Simulation summary

r2SCAN predicts that Co15Ir8B6 (space group Fm-3m) has a largest atomic moment of 2.25 μB, a magnetisation of 1.04 T, a size of the spin polarisation at Fermi level of 31 % and a lead of parallel spins over the best other order of 27 meV per magnetic atom.

r2SCAN gives Ag1 Cu1 O2 (space group P63/mmc, No. 194) a largest atomic moment of 0.98 μB, a magnetisation of 0.00 T and a lead of parallel spins over the best other order of -9 meV per magnetic atom.

r2SCAN gives Ca1 Ni3 (space group R-3m, No. 166) a largest atomic moment of 0.51 μB, a magnetisation of 0.22 T and a size of the spin polarisation at Fermi level of 53 %.

r2SCAN predicts that full-Heusler Rh2MnGe has a largest atomic moment of 3.87 μB, a magnetisation of 1.06 T, a size of the spin polarisation at Fermi level of 83 % and a lead of parallel spins over the best other order of 20 meV per magnetic atom. Measurements on it find a saturation moment per atom of 1.16 μB (L2_1 Heusler).

r²SCAN+U gives ordered Ba0.5Sr0.5FeO3 (space group P4/mmm, No. 123) a largest atomic moment of 3.54 μB, a size of the spin polarisation at Fermi level of 80 % and a lead of parallel spins over the best other order of 27 meV per magnetic atom.

r2SCAN predicts that La1 Mg1 Si1 (space group P4/nmm, No. 129) has a largest atomic moment of 0.29 μB, a magnetisation of 0.13 T, a size of the spin polarisation at Fermi level of 3 % and a lead of parallel spins over the best other order of 18 meV per magnetic atom.

r2SCAN gives Fe15 Ge13 (space group R-3m, No. 166) (remark: the magnetic order is undecided) a largest atomic moment of 2.40 μB, a magnetisation of 0.20 T, a size of the spin polarisation at Fermi level of 8 % and a lead of parallel spins over the best other order of -15 meV per magnetic atom.

r2SCAN predicts that BaPuN2 (space group R-3m) (remark: the magnetic order is undecided) has a largest atomic moment of 3.73 μB, a magnetisation of 0.65 T, a size of the spin polarisation at Fermi level of 83 % and a lead of parallel spins over the best other order of 3 meV per magnetic atom.

r2SCAN gives Np2NiB2N2 (space group P-4m2) a largest atomic moment of 3.14 μB, a magnetisation of 0.00 T, a size of the spin polarisation at Fermi level of 0.0 % and a lead of parallel spins over the best other order of -49 meV per magnetic atom.

r2SCAN predicts that B2 Ir3 Pa1 (space group P6/mmm, No. 191) (remark: the magnetic order is undecided) has a largest atomic moment of 0.78 μB, a magnetisation of 0.13 T, a size of the spin polarisation at Fermi level of 12 % and a lead of parallel spins over the best other order of -3 meV per magnetic atom.

r2SCAN gives Co2 Nb1 Ni1 (space group Ama2, No. 40) a largest atomic moment of 1.33 μB, a magnetisation of 0.00 T, a size of the spin polarisation at Fermi level of 0.0 % and a lead of parallel spins over the best other order of -12 meV per magnetic atom.

r2SCAN gives Au5 Mg1 Mn1 Zn3 (space group P63mc, No. 186) (remark: the magnetic order is undecided) a largest atomic moment of 4.18 μB, a magnetisation of 0.30 T, a size of the spin polarisation at Fermi level of 10 % and a lead of parallel spins over the best other order of 2 meV per magnetic atom.

r2SCAN gives Ba1 Cu1 Nd2 O5 (space group P4/mbm, No. 127) (remark: 4f moments left out; the magnetic order is undecided) a largest atomic moment of 0.61 μB, a magnetisation of 0.09 T and a lead of parallel spins over the best other order of 0.0 meV per magnetic atom.

r2SCAN predicts that Al13 Hf2 Ti5 (space group Pmm2, No. 25) (remark: the magnetic order is undecided) has a largest atomic moment of 0.23 μB, a magnetisation of 0.00 T, a size of the spin polarisation at Fermi level of 0.0 % and a lead of parallel spins over the best other order of -1 meV per magnetic atom.

r2SCAN predicts that B4 Mn1 Mo2 (space group Immm, No. 71) has a largest atomic moment of 3.22 μB, a magnetisation of 0.00 T, a size of the spin polarisation at Fermi level of 0.0 % and a lead of parallel spins over the best other order of -99 meV per magnetic atom.

r2SCAN predicts that UAl2 (space group Fd-3m) has a largest atomic moment of 2.43 μB, a magnetisation of 0.00 T, a size of the spin polarisation at Fermi level of 0.0 % and a lead of parallel spins over the best other order of -185 meV per magnetic atom.

r2SCAN predicts that As2 Mo1 Ru2 Ti1 (space group P21/m, No. 11) has a largest atomic moment of 0.56 μB, a magnetisation of 0.06 T, a size of the spin polarisation at Fermi level of 8 % and a lead of parallel spins over the best other order of 8 meV per magnetic atom.

r2SCAN predicts that Gd1 Pd1 Sb2 (space group P4/nmm, No. 129) has a largest atomic moment of 7.11 μB, a magnetisation of 0.00 T, a size of the spin polarisation at Fermi level of 0.0 % and a lead of parallel spins over the best other order of -10 meV per magnetic atom.

r2SCAN gives Co2 Ge1 Si1 Th1 (space group I4mm, No. 107) a largest atomic moment of 0.91 μB, a magnetisation of 0.23 T, a size of the spin polarisation at Fermi level of 1 % and a lead of parallel spins over the best other order of 8 meV per magnetic atom.

r2SCAN gives PuNi2Al (space group R-3m) a largest atomic moment of 4.30 μB, a magnetisation of 0.00 T, a size of the spin polarisation at Fermi level of 0.0 % and a lead of parallel spins over the best other order of -56.7 meV per magnetic atom.

r²SCAN+rVV10 predicts that B2 Ce3 N3 Ru2 (space group I4/mmm, No. 139) has a largest atomic moment of 0.70 μB, a magnetisation of 0.23 T, a size of the spin polarisation at Fermi level of 60 % and a lead of parallel spins over the best other order of 10 meV per magnetic atom.

r2SCAN gives Ce1 Cu1 Ni4 (space group P-6m2, No. 187) (remark: the magnetic order is undecided) a largest atomic moment of 0.39 μB, a magnetisation of 0.02 T, a size of the spin polarisation at Fermi level of 52 % and a lead of parallel spins over the best other order of 3 meV per magnetic atom.

r2SCAN predicts that EuGa2Al2 (space group I4/mmm) has a largest atomic moment of 6.84 μB, a magnetisation of 0.82 T, a size of the spin polarisation at Fermi level of 25 % and a lead of parallel spins over the best other order of 16 meV per magnetic atom. Measurements on it find a saturation moment per atom of 1.4 μB (tetragonal ordered BaAl4-type, Al on 4d and Ga on 4e, single crystal, 1.8 K, magnetisation isotherms up to 7 T).

r²SCAN+rVV10 gives Rh2 Sb2 Sr1 (space group I4/mmm, No. 139) a largest atomic moment of 0.39 μB, a magnetisation of 0.10 T, a size of the spin polarisation at Fermi level of 1 % and a lead of parallel spins over the best other order of 1 meV per magnetic atom.